First-principles data

| Compound | Space group | Theory | Result | experiment |
|---|---|---|---|---|
| MoCuO3 | P-1 | DFT-r2SCAN | computed least direct gap 1.21 eV | - |
| MnLa2SrO6 | Cmcm | DFT-HSE06 | computed least direct gap 2.78 eV; density 5.81 g/cm³ | - |
| AgSbO3 (silver metaantimonate) | Pn-3 | DFT-HSE06 | computed least direct gap 1.98 eV | AgSbO3 (Fd-3m): band gap = 2.3 eV (powder, spectroscopic ellipsometry) |
| ZnSnSe2 | Pm | r2SCAN+rVV10 | computed least direct gap 0.79 eV | - |
| alumotantite (aluminum orthotantalate) | - | DFT-HSE06 | computed least direct gap 5.03 eV | - |
| Ga2LuLaO6 | Ibca | DFT-r2SCAN | computed least direct gap 3.68 eV | - |
| Ni2N3O3F7 | P1 | DFT-HSE06 | computed least direct gap 2.51 eV | - |
| zinc blende magnesium monosulfide | - | r2SCAN+rVV10 | computed least direct gap 4.11 eV | - |